DFT results

Li3Sr3Zn2P2 (space group R3m) | r²SCAN | average volume per atom 23 Å³/atom
CuLuSrSe3 (space group Cmcm, no. 63) | r2SCAN+rVV10 | average volume per atom 23 Å³/atom
Th3N2S2F2 (space group I4mm, no. 107) | vdW-DF3-opt2 | average volume per atom 18 Å³/atom
CsHg (space group R-3m) | r2SCAN+rVV10 | average volume per atom 55 Å³/atom
GaAcGe (space group I-4m2, no. 119) | r²SCAN | average volume per atom 26 Å³/atom
Ru3ScC (space group Pm-3m, no. 221) | r²SCAN | average volume per atom 13 Å³/atom
ZnSrBaCl6 (space group P21, no. 4) | r2SCAN+rVV10 | average volume per atom 26 Å³/atom
Nb2Ti3Ge3 (space group P21/m, no. 11) | r²SCAN | average volume per atom 16 Å³/atom
GaOCl (space group P4/nmm) | r2SCAN+rVV10 | average volume per atom 18 Å³/atom
Cd6PdCs2 (space group C2/m, no. 12) | r2SCAN+rVV10 | average volume per atom 37 Å³/atom
ScNa2Br4F (space group I4/m, no. 87) | r2SCAN+rVV10 | average volume per atom 28 Å³/atom
Bi2GaIr2 (space group P-3m1, no. 164) | r²SCAN | average volume per atom 23 Å³/atom
C15 Au2Na | r²SCAN | average volume per atom 20 Å³/atom; vs measured: volume 20.16 Å³/atom (diffraction)
CrB-type YbSi | r2SCAN+rVV10 | average volume per atom 21 Å³/atom
Lu2Te3 (space group R-3) | r2SCAN+rVV10 | average volume per atom 33 Å³/atom
Y2Ca5S8 (space group Immm, no. 71) | r²SCAN | average volume per atom 24 Å³/atom
Li3SO4Br (space group P4/nmm, no. 129) | r²SCAN | average volume per atom 12 Å³/atom
AuZr2 (space group I4/mmm, no. 139) | r2SCAN+rVV10 | average volume per atom 21 Å³/atom; vs measured: volume 20.52 Å³/atom (diffraction)
KSrLaF6 (space group Imm2) | r²SCAN | average volume per atom 17 Å³/atom
Nd2NiSb2 (space group P-4m2) | r²SCAN | average volume per atom 27 Å³/atom
SnThLi2 (space group Fm-3m, no. 225) | PBE | average volume per atom 21 Å³/atom
SnZr3B (space group Pm-3m, no. 221) | r2SCAN+rVV10 | average volume per atom 20 Å³/atom
Fe3GeTe2 (space group P63/mmc, no. 194) | r2SCAN+rVV10 | average volume per atom 19 Å³/atom
ULuO4 (space group P4/mmm, no. 123) | r²SCAN | average volume per atom 12 Å³/atom
Pd6Ge2P (space group P-62m, no. 189) | r²SCAN | average volume per atom 15 Å³/atom
ordered Ba0.25Ca0.75Au (space group P4/mmm, no. 123) | PBE | average volume per atom 26 Å³/atom
IrTh2 (space group P6/mmm, no. 191) | r2SCAN+rVV10 | average volume per atom 30 Å³/atom
TiBaRa2O5 (space group I4/mcm, no. 140) | r²SCAN | average volume per atom 19 Å³/atom
Pb2Sr3Tl2F12 (space group C2/m, no. 12) | r²SCAN | average volume per atom 19 Å³/atom
PbPtK2 (space group Cmcm, no. 63) | r2SCAN+rVV10 | average volume per atom 31 Å³/atom
scotlandite (PbSO3) | r2SCAN+rVV10 | average volume per atom 14 Å³/atom; vs measured: volume 14.77 Å³/atom (diffraction)
Li4TaN3 (space group Ibca) | r²SCAN | average volume per atom 10 Å³/atom; vs measured: volume 10.57 Å³/atom (diffraction)